At the r2SCAN level, NiPd2Cu2Co3 (space group P-4m2, No. 115) shows a formation energy of 0.1 eV/atom.
According to PBEsol, Ni2SrP2 (space group I4/mmm, No. 139) (biaxial ε_∥ = +2.4%, (110) plane) has a volume of 16 Å³/atom.
At the r2SCAN level, Y4SnTe4 (space group C2/m) (-0.75% biaxial strain in the (100) plane) shows a longest distance from Y to its first shell of neighbours of 3.142 Å and a strain normal to the (100) plane of 0.538 %.
According to HISS, SnNi3Pt4 (space group I4/mmm, No. 139) (spin polarisation off) has a density of states within about 0.4 eV of the Fermi level of 0.839 states/eV per atom.
At the HSE06 level, delafossite ScCuO2 (space group R-3m) (+1.5% biaxial strain in the (11-20) plane) shows a lattice constant a of 3.257 Å, a lattice constant c of 17.36 Å, a density of 4.445 g/cm³, a mean distance to the nearest neighbour of 1.927 Å, a shortest distance from O to its first shell of neighbours of 1.860 Å and a longest distance from O to its first shell of neighbours of 1.860 Å. In the lab, unstrained ScCuO2 (3-layer polytype, R-3m) shows a = 3.22, c = 17.1 Å (powder).
At the DD-PBE0 level, α-cristobalite GeO2 (space group P4_12_12, No. 92) shows a theoretical band gap of 7.5 eV. Experimentally, GeO2 (amorphous) has an optical gap of 5.6 eV (absorption edge, fused glass).
At the optB88-vdW level, Pd3Ni3V2 (space group Fmmm, No. 69) (in the V2Pd3Au3 lattice) shows a net magnetic moment of 0.3 μB/atom.
At the PBEsol+SOC level, LaCrO4 (space group I41/a) (spins alternating (001) planes) shows a net magnetic moment of 0.0 μB/atom.
At the MGGAC level, ZrLa2PbO6 (space group R32, No. 155) shows a mean electron effective mass of 1.60 m_e.
At the WC level, MgSrS2O8 (space group R-3, No. 148) (remark: doubtful) shows a hole mass (harmonic mean over directions) of 2.985 m_e.
According to PBEsol, Fe3Si2 (space group R-3m) has a net magnetic moment of 0.9 μB/atom.
According to HSE06, BaF2 (space group P6_3/mmc, No. 194) has a theoretical band gap of 8.0 eV. As measured, BaF2 (Fm-3m) has a band gap of 10.5 eV.